Formula, Space group, System, experiment, Functional, Result
scheelite lutetium orthovanadate, -, "+1% (110) biaxial strain, out-of-plane dimension fixed", -, PET-MAD-S 1.6 (machine-learned potential), "energy relative to the unstrained cell 2.345 meV/atom; mean in-plane stress, positive in tension 3.235 GPa"
CaMgAu2Zn, F222, -, -, DFT-r2SCAN, volume 20.9 Å³/atom
hexagonal close-packed ruthenium, -, uniaxial strain ε = +1.5% along [0001], unstrained Ru (P63/mmc): volume 13.57 Å³/atom (diffraction), N12, volume 13.5 Å³/atom
Sr-Zn-Ag compound SrZn₂Ag₃, "P6/mmm, No. 191", -, -, MACE-MPA-0 (machine-learned potential), bulk modulus 51 GPa